{"formula": "RuSe₂", "sg": "Pa3̄", "xc": "DFT (PBE)", "arithmetic mean of the Voigt and Reuss shear moduli [GPa]": 93.80, "VRH-averaged elastic modulus E [GPa]": 230.1, "second-order elastic constant C11 [GPa]": 309.0, "second-order elastic constant C12 [GPa]": 55.75, "second-order elastic constant C44 [GPa]": 76.61}
{"formula": "CrN", "sg": "I4/mmm", "xc": "MACE-MPA-0 (machine-learned potential)", "arithmetic mean of the Voigt and Reuss shear moduli [GPa]": 37.92, "VRH-averaged elastic modulus E [GPa]": 104.7, "Poisson's ratio (Voigt–Reuss–Hill average)": 0.380, "speed of sound (longitudinal, polycrystalline) [km s⁻¹]": 5.564, "polycrystalline shear wave velocity [km s⁻¹]": 2.447, "elastic Debye temperature θ_D [K]": 400.6, "measured": "CrN (Fm-3m): Young's modulus = 400 GPa (298 K), Poisson's ratio = 0.22 (film)"}
{"formula": "HfZrCN", "sg": "P4/mmm", "xc": "PET-MAD-S 1.6 (machine-learned potential)", "arithmetic mean of the Voigt and Reuss shear moduli [GPa]": 160.0, "VRH-averaged elastic modulus E [GPa]": 383.1, "second-order elastic constant C11 [GPa]": 399.4, "second-order elastic constant C12 [GPa]": 158.4, "second-order elastic constant C13 [GPa]": 68.82, "second-order elastic constant C33 [GPa]": 508.1}
{"formula": "Ir₂NiSi₆", "sg": "Immm", "xc": "MACE-MPA-0 (machine-learned potential)", "arithmetic mean of the Voigt and Reuss shear moduli [GPa]": 35.41, "VRH-averaged elastic modulus E [GPa]": 99.50}
{"formula": "MgCo₃O₄", "sg": "P3m1", "xc": "rigid-ion Morse (force field)", "remark": "not the ground state", "arithmetic mean of the Voigt and Reuss shear moduli [GPa]": 32.64, "VRH-averaged elastic modulus E [GPa]": 89.62, "second-order elastic constant C11 [GPa]": 170.3, "second-order elastic constant C12 [GPa]": 109.2, "second-order elastic constant C13 [GPa]": 96.52, "second-order elastic constant C33 [GPa]": 129.6}
{"formula": "MgGeN₂", "sg": "P3m1", "xc": "RPBE", "remark": "doubtful", "arithmetic mean of the Voigt and Reuss shear moduli [GPa]": 60.70, "VRH-averaged elastic modulus E [GPa]": 154.0, "second-order elastic constant C11 [GPa]": 196.9, "second-order elastic constant C12 [GPa]": 81.62, "second-order elastic constant C13 [GPa]": 49.41, "second-order elastic constant C33 [GPa]": 242.9}
{"formula": "GaP", "sg": "P6₃mc", "case": "on the lattice of InP", "xc": "GFN1-xTB (tight binding)", "arithmetic mean of the Voigt and Reuss shear moduli [GPa]": 28.60, "VRH-averaged elastic modulus E [GPa]": 64.74, "second-order elastic constant C11 [GPa]": 71.35, "second-order elastic constant C12 [GPa]": 11.79, "second-order elastic constant C13 [GPa]": 7.17, "second-order elastic constant C33 [GPa]": 69.04, "measured": "unstrained GaP (F-43m): shear modulus = 56 GPa (polycrystal, 298 K); unstrained GaP (zincblende, F-43m): Young's modulus = 142.9 GPa (isotropic polycrystal average)"}
{"formula": "Lu₄Bi₃P", "sg": "Pm3̄m", "xc": "PET-MAD-S 1.6 (machine-learned potential)", "arithmetic mean of the Voigt and Reuss shear moduli [GPa]": 38.40, "VRH-averaged elastic modulus E [GPa]": 95.74, "second-order elastic constant C11 [GPa]": 155.8, "second-order elastic constant C12 [GPa]": 16.54, "second-order elastic constant C44 [GPa]": 25.20, "Poisson's ratio (Voigt–Reuss–Hill average)": 0.247}
{"formula": "ordered Ta₀.₂Nb₀.₈As", "sg": "C2/m", "xc": "MACE-MPA-0 (machine-learned potential)", "arithmetic mean of the Voigt and Reuss shear moduli [GPa]": 46.60, "VRH-averaged elastic modulus E [GPa]": 125.2, "Poisson's ratio (Voigt–Reuss–Hill average)": 0.344, "speed of sound (longitudinal, polycrystalline) [km s⁻¹]": 4.818, "polycrystalline shear wave velocity [km s⁻¹]": 2.350, "elastic Debye temperature θ_D [K]": 298.6}
{"formula": "ordered W₀.₇₅Mo₀.₂₅O₃", "sg": "P4/mmm", "xc": "SevenNet-0 (machine-learned potential)", "arithmetic mean of the Voigt and Reuss shear moduli [GPa]": 112.2, "VRH-averaged elastic modulus E [GPa]": 287.1, "second-order elastic constant C11 [GPa]": 564.3, "second-order elastic constant C12 [GPa]": 40.36, "second-order elastic constant C13 [GPa]": 42.74, "second-order elastic constant C33 [GPa]": 570.6}
{"formula": "wurtzite MgO", "sg": "P6₃mc", "xc": "DFT (PBEsol)", "arithmetic mean of the Voigt and Reuss shear moduli [GPa]": 41.08, "VRH-averaged elastic modulus E [GPa]": 110.0, "second-order elastic constant C11 [GPa]": 195.5, "second-order elastic constant C12 [GPa]": 104.4, "second-order elastic constant C13 [GPa]": 100.1, "measured": "MgO (Fm-3m): Young's modulus = 310 GPa (ceramic, typical value); MgO (periclase, Fm-3m): shear modulus = 129.4 GPa (298 K, Voigt-Reuss-Hill average)"}
{"formula": "Ta₄HfNbC₂N₄", "sg": "P3m1", "xc": "MACE-MPA-0 (machine-learned potential)", "arithmetic mean of the Voigt and Reuss shear moduli [GPa]": 120.0, "VRH-averaged elastic modulus E [GPa]": 319.1, "second-order elastic constant C11 [GPa]": 546.7, "second-order elastic constant C12 [GPa]": 240.3, "second-order elastic constant C13 [GPa]": 166.7, "second-order elastic constant C33 [GPa]": 569.6}